Benchmark for U2Co6Al19 (C2/m)

Volume
- calculated, r2SCAN meta-GGA: 15.19 Å³/atom
- lab: 15.50 Å³/atom (diffraction)